Calculated properties

## (1 1 0)-oriented O4 Sc1 Ta1 surface [I4₁md, tetragonal], t_film = 9.5 Å
DFT (PBEsol) results
ionization potential (IP): 7.8 eV

## Zn2SeTe [R3m], (11-20) surface, 8.4 Å film
PW91 results
ionization potential (IP): 5.5 eV

## (1 1 0)-oriented half-Heusler TiPtGe surface [F-43m, cubic], t_film = 10.6 Å
PBE+rVV10L results
ionization potential (IP): 4.4 eV

## O4 P1 Y1, (100) film, thickness: approx. 10 Å
WC results
ionization potential (IP): 7.3 eV

## wurtzite CuCl [P63mc], (11-20) surface, 3.7 Å film
RPBE results
ionization potential (IP): 4.7 eV

## Mo1 Se1 Te1 [P-3m1, trigonal], sheet, 4-layer stack
RPBE results
ionization potential (IP): 4.7 eV

## (11-20)-oriented F1 Te1 Y1 surface [R-3m, rhombohedral], t_film = 6.1 Å
DFT (PBEsol) results
ionization potential (IP): 4.5 eV

## Bi2 Te3 [R-3m, rhombohedral], sheet, 2-layer stack
DFT-LDA results
ionization potential (IP): 5.2 eV
experiment: Bi2 Te3 (R-3m): ionisation energy = 5.3 eV (photoemission threshold)

## wurtzite CdS [P63mc], (10-10) surface, 10.7 Å film
r2SCAN+D4 results
ionization potential (IP): 6.2 eV
experiment: CdS (P63mc): ionisation energy = 7.21 eV

## Ge2 S1 Se1 [Pmc2₁, orthorhombic], sheet, 4-layer stack
DFT-LDA results
remark: doubtful
ionization potential (IP): 4.6 eV
experiment: Ge2 S1 Se1 (alloy, Pnma): ionisation energy = 5.6 eV (XPS)

## (1 0 0)-oriented Ge1 O4 Si1 surface [Cmmm, orthorhombic], t_film = 9.1 Å
PBE+D3(BJ) results
ionization potential (IP): 7.7 eV

## Mo1 S4 W1, sheet
DFT (PBEsol) results
ionization potential (IP): 5.8 eV

## (10-10)-oriented hexagonal CdTe surface, t_film = 12.1 Å
HSE06@PBE results
ionization potential (IP): 5.7 eV
experiment: CdTe (F-43m): ionisation energy = 5.72 eV

## alpha-PtO₂ [P-3m1, trigonal], sheet, 5-layer stack
DFT-LDA results
ionization potential (IP): 7.2 eV

## Ge3Sn [C2/m], (110) surface, 11.9 Å film, hydrogen-capped
WC results
ionization potential (IP): 4.3 eV

## In1 Sb1, (110) film, thickness ~9 Å, As replacing the outermost Sb atoms
DFT (PBEsol) results
ionization potential (IP): 4.7 eV